DFT results

r2SCAN+U run on rhombohedral nickel scandium titanium oxide (NiSc₂TiO₆) (R3, No. 146) finished: atomic volume = 10.9 Å³ per atom
r2SCAN+rVV10 run on K2Ag2HfS4 (C222) finished: E_f = -1.16 eV/atom
r2SCAN run on tetragonal UPS (P4/nmm, No. 129) (remark: the magnetic order is undecided) finished: ferromagnetic stabilization energy relative to the lowest competing magnetic order = 0.7 meV per magnetic atom
r2SCAN+U run on monoclinic lanthanum nickel rhodium oxide (La₂NiRhO₆) (P2₁/m, No. 11) finished: maximum atomic magnetic moment μ_max = 1.64 μB, net magnetization = 0.00 T, ferromagnetic stabilization energy relative to the lowest competing magnetic order = -24 meV per magnetic atom
r2SCAN run on fergusonite yttrium niobate finished: ε_elec from r2SCAN = 4.47
DD-r2SCANH with spin-orbit coupling run on monoclinic lithium lutetium scandium oxide (Li₂LuScO₄) (P2/c, No. 13) finished: calculated energy gap = 7.06 eV
PBE run on monoclinic yttrium bismuth selenide (YBiSe₃) (P2₁/m, No. 11) finished: crystal density = 5.67 g/cm³, decomposition energy ΔEd (compound minus competing phases) = 37 meV/atom, cohesive energy (E_coh) = 4.03 eV/atom
r2SCAN+rVV10 run on orthorhombic LaCuGa₂ intermetallic (Cmcm, No. 63), non-spin-polarized finished: shear modulus μ = 42.3 GPa, Young's modulus of elasticity = 108 GPa
r2SCAN+U run on RbNiPdF5 (Amm2) finished: calculated energy gap = 1.58 eV
PBE run on orthorhombic LaCrOSe₂ (Pnma, No. 62) finished: crystal density = 6.18 g/cm³, decomposition energy ΔEd (compound minus competing phases) = -20 meV/atom, cohesive energy (E_coh) = 5.18 eV/atom
r2SCAN run on cubic YCo₂Sn intermetallic (Fm-3m, No. 225) finished: maximum atomic magnetic moment μ_max = 1.48 μB, net magnetization = 0.00 T, modulus of the electron spin polarization P(EF) = 0.0 %, ferromagnetic stabilization energy relative to the lowest competing magnetic order = -123 meV per magnetic atom
r2SCAN+rVV10 run on tetragonal barium aluminum selenide (BaAl₂Se₄) (I422, No. 97) finished: total magnetic moment per atom = 0.00 μ_B/atom
PBE0 run on cubic KBiF₆ (potassium hexafluorobismuthate) (Fm-3m, No. 225) finished: calculated energy gap = 6.65 eV
r2SCAN run on tetragonal lutetium chromium silicide (LuCr₂Si₂) (I4/mmm, No. 139) finished: shear modulus μ = 67 GPa, Young's modulus of elasticity = 166 GPa
PBE run on orthorhombic BaLa₃O₄N (Cmc2₁, No. 36) finished: E_f = -2.72 eV/atom
r2SCAN run on Mg3InB (Pm-3m) finished: total magnetic moment per atom = 0.00 μ_B/atom
r2SCAN run on cubic Ca₃AsN (Pm-3m, No. 221) finished: E_f = -1.29 eV/atom
r2SCAN+U run on Fe2V4O13 (P4/mmm) finished: calculated energy gap = 2.81 eV
PBE linear response, mean field run on tetragonal potassium nickel platinum fluoride (K₂NiPtF₆) (P4/m, No. 83), transition: Néel finished: Néel temperature in the mean-field approximation (linear response) = 760 K
r2SCAN+rVV10 run on orthorhombic magnesium manganese chromium selenide (Mg₃Mn₂Cr₂Se₇) (Immm, No. 71) finished: crystal density = 5.06 g/cm³, cohesive energy (E_coh) = 3.82 eV/atom, DOS(EF) = 0.283 per eV per atom
r2SCAN run on hexagonal protactinium platinum silicide (Pa₃Pt₂Si₄) (P-62m, No. 189) finished: atomic volume = 19.2 Å³ per atom
PBE run on tetragonal erbium rhodium silicide (ErRh₂Si) (I4₁/amd, No. 141), non-spin-polarized finished: crystal density = 9.46 g/cm³, DOS(EF) = 0.41 per eV per atom
r2SCAN+U run on AgFeF5 (C2/c) finished: total magnetic moment per atom = 0.00 μ_B/atom
r2SCAN run on URuP (Pnma) finished: crystal density = 11.95 g/cm³, decomposition energy ΔEd (compound minus competing phases) = 64 meV/atom, cohesive energy (E_coh) = 5.94 eV/atom, DOS(EF) = 0.87 per eV per atom
r2SCAN run on orthorhombic strontium lanthanum nickel oxide (Sr₃LaNi₂O₈) (Amm2, No. 38) (remark: the magnetic order is undecided) finished: maximum atomic magnetic moment μ_max = 0.64 μB, net magnetization = 0.07 T, modulus of the electron spin polarization P(EF) = 97 %, ferromagnetic stabilization energy relative to the lowest competing magnetic order = 0.0 meV per magnetic atom
PBE run on BaHf(BO3)2 (R-3m) finished: atomic volume = 13.4 Å³ per atom [measured: BaHf(BO3)2 (R3c): volume 13.00 Å³/atom (295 K, diffraction)]
r2SCAN+U+rVV10 run on hübnerite (manganese tungstate) finished: total magnetic moment per atom = 0.00 μ_B/atom
HSE06 with spin-orbit coupling run on monoclinic Cu₂SiTe₃ (Cc, No. 9) finished: calculated energy gap = 0.68 eV
r2SCAN run on tetragonal tungsten manganese boride (WMnB) (P4/mbm, No. 127), non-spin-polarized finished: atomic volume = 10.5 Å³ per atom
r2SCANh run on CaZnOS (P63mc) finished: calculated Eg (direct) = 4.07 eV, crystal density = 3.70 g/cm³, decomposition energy ΔEd (compound minus competing phases) = 4 meV/atom [measured: optical gap 4.5 eV (the peak of the host exciton's band, not its onset, at 10 K, by luminescence excitation spectroscopy, on a powder), density 3.66 g/cm³ (hexagonal, calculated from lattice parameters)]
r2SCAN0 run on α-NaAlO2 (R-3m) finished: total magnetic moment per atom = 0.00 μ_B/atom
r2SCAN run on Y2CoAl4Si2 (I4/mmm) finished: total magnetic moment per atom = 0.00 μ_B/atom